DFT results

Within r2SCAN meta-GGA, cubic Y3Tl (space group Pm-3m, #221) is found to have a volume of 28.9 Å³ per atom. Rb16Hg7MnF32 (space group P4/mmm) was studied in r2SCAN0, where its volume equals 19.9 Å³ per atom. cubic Zr63Os (space group Im-3m, #229) was studied in r2SCAN meta-GGA, where its volume equals 23.1 Å³ per atom. Within r2SCAN+rVV10, orthorhombic Y3Te4 (space group Pbam, #55) is found to have a volume of 33.5 Å³ per atom. tetragonal strontium nickel molybdate was studied in r2SCAN meta-GGA, where its volume equals 12.1 Å³ per atom. Measurements on Sr2NiMoO6 (I4/m) find a volume of 12.16 Å³/atom (diffraction). A15 V3Au (space group Pm-3n, #223) was studied in r2SCAN meta-GGA, where its volume equals 14.6 Å³ per atom. When V3Au (Pm-3m) is measured, the volume is 15.57 Å³/atom (diffraction). Within vdW-DF3-opt2, In3Se4 (space group P-3m1) is found to have a volume of 29.2 Å³ per atom. rhombohedral Gd16Bi15SbO48 (space group R3, #146) was studied in r2SCAN meta-GGA, where its volume equals 15.9 Å³ per atom. Within r2SCAN meta-GGA, rhombohedral Y2CoNi5 (space group R3m, #160) is found to have a volume of 14.2 Å³ per atom. NaMg3Ga8 (space group P3m1) was studied in r2SCAN meta-GGA, where its volume equals 18.7 Å³ per atom. GdCo2B2 (space group I4/mmm) was studied in r2SCAN meta-GGA, where its volume equals 12.0 Å³ per atom. CrIn31Sn16Se16 (space group P2) was studied in r2SCAN+rVV10, where its volume equals 32.2 Å³ per atom. Within optB86b-vdW, tetradymite-type Bi2TeSe2 is found to have a volume of 30.8 Å³ per atom. In experiments on it, the volume is 29.43 Å³/atom (diffraction). Within r2SCAN meta-GGA, triclinic K2NaFeO3 (space group P-1, #2) is found to have a volume of 15.9 Å³ per atom. Zn4Ta2O9 (space group P-3c1) was studied in HSE06 hybrid DFT, where its volume equals 11.0 Å³ per atom. Within r2SCAN meta-GGA, trigonal Hf13Ti26C26N (space group P3, #143) (no spin) is found to have a volume of 12.9 Å³ per atom. Within r2SCAN meta-GGA, Au2TiAl (space group Fm-3m) is found to have a volume of 16.5 Å³ per atom. Within r2SCANh, triclinic La7LuAg8O16 (space group P-1, #2) is found to have a volume of 18.9 Å³ per atom. Within r2SCANh, rhombohedral Zn8Ga15RuO32 (space group R-3m, #166) is found to have a volume of 10.3 Å³ per atom. hexagonal ZnWN2 (space group P63/mmc, #194) was studied in HSE06+D3, where its volume equals 9.5 Å³ per atom. Within r2SCAN meta-GGA, Zr2AuSb3 (space group P-4m2) is found to have a volume of 23.1 Å³ per atom. orthorhombic Hf4ZnN2 (space group Cmcm, #63) was studied in r2SCAN+rVV10, where its volume equals 14.7 Å³ per atom. Within r2SCAN meta-GGA, anti-Ruddlesden-Popper Sr4P2O (space group I4/mmm) is found to have a volume of 26.4 Å³ per atom. Within r2SCAN+rVV10, tetragonal Al2TeS2 (space group I41md, #109) is found to have a volume of 25.2 Å³ per atom. Sc7In8RuF48 (space group R-3) was studied in r2SCAN meta-GGA, where its volume equals 14.8 Å³ per atom. As2S3 (space group P-1) was studied in HSE06+D3, where its volume equals 23.1 Å³ per atom. Experiment gives it a volume of 24.42 Å³/atom (diffraction). tetragonal Cu2MoO4 (space group I41/amd, #141) was studied in HSE06 hybrid DFT, where its volume equals 17.4 Å³ per atom. Within HSE06 hybrid DFT, TiGe4O10 (space group P-1) is found to have a volume of 9.5 Å³ per atom. Within r2SCAN+U, cubic yttrium oxide is found to have a volume of 14.9 Å³ per atom. Experimentally, Y2O3 (Ia-3) has a volume of 14.91 Å³/atom (diffraction). Cs2MnCl6 (space group Fm-3m) was studied in r2SCAN+U+rVV10, where its volume equals 28.6 Å³ per atom. hexagonal Hf2Ti3Ge3 (space group P63/mcm, #193) was studied in r2SCAN meta-GGA, where its volume equals 17.7 Å³ per atom. Within r2SCAN meta-GGA, rock salt magnesium sulfide (space group Fm-3m, #225) is found to have a volume of 17.5 Å³ per atom. In experiments on MgS (Fm-3m), the volume is 17.61 Å³/atom (diffraction).